Computed values

We ran SevenNet-0 (machine-learned potential) on tetragonal Hf2N (I4_1/amd, No. 141) (at the lattice parameters of Ti2N) (remark: without LO-TO splitting) and found that its maximum zone-center phonon frequency (no LO-TO splitting) is 561 cm⁻¹.
When cubic CaLaAuCu (F-43m, No. 216) is calculated with LDA, the elastic modulus C44 is 27.25 GPa, the ν (Hill average) is 0.340, the isotropic aggregate V_P is 3.569 km/s, the transverse sound velocity v_t of the polycrystalline aggregate is 1.757 km/s and the Θ_D (elastic) is 207.8 K.
We ran MGGAC on Na2ZrCl6 (R-3) and found that its calculated lowest direct band-gap energy E_dir is 4.445 eV.
When orthorhombic BePb4S5 (Immm, No. 71) is calculated with PBEsol, the E_form is -0.44 eV atom⁻¹.
We ran LDA on monoclinic PS (C2/c, No. 15) (P = 4 GPa) and found that its calculated electronic band gap is 0.96 eV.
When Cd0.5Zn0.5S0.5Se0.5 (wurtzite, P63mc) is measured, the band gap is 2.45 eV (film, 300 K, optical transmission). When CdZnSSe (R3m) is calculated with HSE06, the calculated electronic band gap is 1.65 eV.
When GaAlN2 (R-3m) (+1.6% uniaxial strain along [11-20]) is calculated with LDA, the calculated electronic band gap is 1.86 eV.
We ran BEEF-vdW on hexagonal Ba2Ir (P6_3mc, No. 186) and found that its E_form is -0.17 eV atom⁻¹.
We ran r²SCAN on hexagonal ScPtZn (P-62m, No. 189) and found that its volume is 17.3 Å3/atom.
We ran HSE06 on tetragonal CuIn3Sb2S2 (P-4m2, No. 115) and found that its lowest optical-branch frequency at the BZ center (negative for an imaginary mode) is 35.01 cm⁻¹.
We ran PET-MAD-S 1.6 (machine-learned potential) on tetragonal ZnCuTeF (P4/nmm, No. 129) and found that its E_form is -0.86 eV atom⁻¹.
When Cs2SrCdCl6 (Fm-3m) (+1.6% biaxial strain in the (110) plane) is calculated with mBEEF, the E(ε) − E(0) is 1.913 meV atom⁻¹ and the ⟨σ_∥⟩ (tension positive) is 0.668 GPa.
We ran DSH on monoclinic CdH4O2Br2 (C2/m, No. 12) and found that its calculated lowest direct band-gap energy E_dir is 6.426 eV.
When CsRbLi2Hg2Te4 (Cmm2) is calculated with PBEsol (remark: doubtful), the electron effective mass m* is 0.41 m₀.
When tetragonal AgCuAl2Te4 (I-42m, No. 121) is calculated with LAK (remark: doubtful: it includes the strain energy of another functional's geometry), the E_form is -0.39 eV atom⁻¹.
When monoclinic Ga3SnCN3 (Pm, No. 6) is calculated with r²SCAN (remark: without LO-TO splitting), the maximum zone-center phonon frequency (no LO-TO splitting) is 745 cm⁻¹.
When tetragonal Cu2Co2PtNi (P4/mmm, No. 123) (under biaxial strain of +1% in the (001) plane) is calculated with WC, the density of states within about 0.2 eV of the Fermi energy is 1.190 states/eV per atom, the spin polarization ratio near the Fermi energy is -71.22 %, the largest local magnetic moment (spin contribution) is 1.671 μB, the E(ε) − E(0) is 1.404 meV atom⁻¹ and the ⟨σ_∥⟩ (tension positive) is 1.109 GPa.
When tetragonal BeCN2 (I-4m2, No. 119) is calculated with r²SCAN, the lowest optical-branch frequency at the BZ center (negative for an imaginary mode) is 366.4 cm⁻¹, the directionally averaged lattice thermal conductivity κ_L at 300 K is 50.75 W m-1 K-1, the in-plane (⊥ c) lattice thermal conductivity at 300 K is 55.98 W m-1 K-1, the phonon thermal conductivity along the c-axis at 300 K is 40.30 W m-1 K-1 and the average lattice thermal conductivity of the isotopically pure crystal at 300 K is 50.87 W m-1 K-1.
When Rb2Na2ZrS3Se (P1) is calculated with PBEsol, the calculated electronic band gap is 2.86 eV.
When tetragonal InGa6AlN8 (P-42m, No. 111) is calculated with r²SCAN, the crystal density is 5.953 g/cm3, the average distance from each atom to its closest neighbor is 1.944 Å, the length of lattice vector a is 4.546 Å, the cell parameter along the c axis is 9.074 Å and the average In-site bond length (4 nearest neighbors) is 2.118 Å.
In the lab, Ba (Im-3m) shows a band gap of 0 eV (bcc, a metal, no gap). When bcc Ba is calculated with PBEsol, the calculated electronic band gap is 0.00 eV.
When orthorhombic TiMo (Cmme, No. 67) is calculated with PBEsol (remark: without LO-TO splitting), the maximum zone-center phonon frequency (no LO-TO splitting) is 232 cm⁻¹.
When tetragonal YZrBi (I4/mmm, No. 139) is calculated with PET-OMAD-S (machine-learned potential), the lowest optical-branch frequency at the BZ center (negative for an imaginary mode) is 65.72 cm⁻¹.
We ran r²SCAN on rhombohedral Y2TeH4 (R-3m, No. 166) and found that its static ε_r is 17.5.